{"compound": "tetragonal silver tetraiodomercurate(II)", "method": "PBE", "V/N [Å3/atom]": 40.0, "measured": "volume 36.01 Å³/atom (diffraction)"}